DFT results

Pd2CaAs2 (I4/mmm), on the lattice of LaPd2As2 by revTPSS → density of states within about 0.2 eV of the Fermi energy 0.407 states/eV per atom
Sn3Lu5 (P6_3/mcm) by DFT (PBEsol) → volume per atom 25 A^3/atom
Pt3Te2, 2D sheet, +1% biaxial strain in its plane by PET-OMat-S (machine-learned potential) → ΔE vs. the undeformed cell 3.051 meV atom⁻¹, mean normal membrane stress (tension positive) 1.898 N/m
VAgRb2O4 (Cmc2_1) by PBE+U → volume per atom 20 A^3/atom
HgCd4S2Te3 (Cm) by MACE-MPA-0 (machine-learned potential) → K0 38 GPa
Ni2CoRuSi8 (P4mm) by DFT (PBEsol) → density of states within about 0.4 eV of the Fermi energy 0.287 states/eV per atom
ZrTi2Nb2N5 (R3m) by PET-OMat-S (machine-learned potential) → K0 267 GPa
WMgSr2O6 (I4/m) by HSE06@PBE → calculated minimum vertical band gap 4.820 eV; vs experimental value: optical gap 3.6 eV (onset of absorption, approximate)
TiSiO4 (Cmmm), +1.5% biaxial strain in the (010) plane by rigid-ion Morse (force field) → volume per atom 10 A^3/atom
ZnCdSe2 (R3m) by HSE06@PBE → calculated minimum vertical band gap 1.588 eV; vs experimental value: ZnCdSe2 (alloy, F-43m): band gap 2.1 eV (experimental value quoted from Adachi's 2009 compilation)
AlB3N3P (Cm), -1.5% uniaxial strain along [001], other dimensions held by PBE+D3(BJ) → density of states within about 0.4 eV of the Fermi energy 0.098 states/eV per atom
Sn3Ge3N8 (P-6) by DFT (PBEsol) → calculated minimum vertical band gap 0.527 eV
Al2BiScO6 (R3) by MACE-MPA-0 (machine-learned potential) → volume per atom 11 A^3/atom
BC2P (P222_1), -3.6% uniaxial strain along [100] by GW (G0W0@PBE) → calculated minimum vertical band gap 1.498 eV
γ-Ca2SiO4 by DFT (PBEsol) → volume per atom 14 A^3/atom; vs experimental value: volume 13.81 Å³/atom (diffraction)
CuAuSb2 (P-3m1) by DFT (PBE) → volume per atom 22 A^3/atom
CaMgAsBr (Pmm2) by PBE+SOC (remark: doubtful) → hole eff. mass (directional harmonic avg.) 1.901 m_e
CuSnO3 (Pca21) by DFT (PBEsol) → volume per atom 11 A^3/atom
GaInP2 (P3m1), +3% uniaxial strain along [11-20] by PBE+D3(BJ) → volume per atom 24 A^3/atom
TaTe2, 2D sheet by DFT-LDA → density of states within about 0.2 eV of the Fermi energy 1.006 states/eV per atom, average in-plane Young's modulus of the sheet 66.56 N/m
Mg4Cu4AsP3 (P-43m) by DFT (PBEsol) → me* 0.07 m_e
Rb4ZrSe4 (P-43m) by DFT (PBEsol) → volume per atom 37 A^3/atom
Pd3PtGe2V2 (Pm) by SevenNet-l3i5 (machine-learned potential) → lowest optical-branch frequency at the BZ center (negative for an imaginary mode) 52.82 cm⁻¹
Sn2Au3Ni3 (Pm), +1% biaxial strain in the (001) plane by DFT (PBEsol) → volume per atom 15 A^3/atom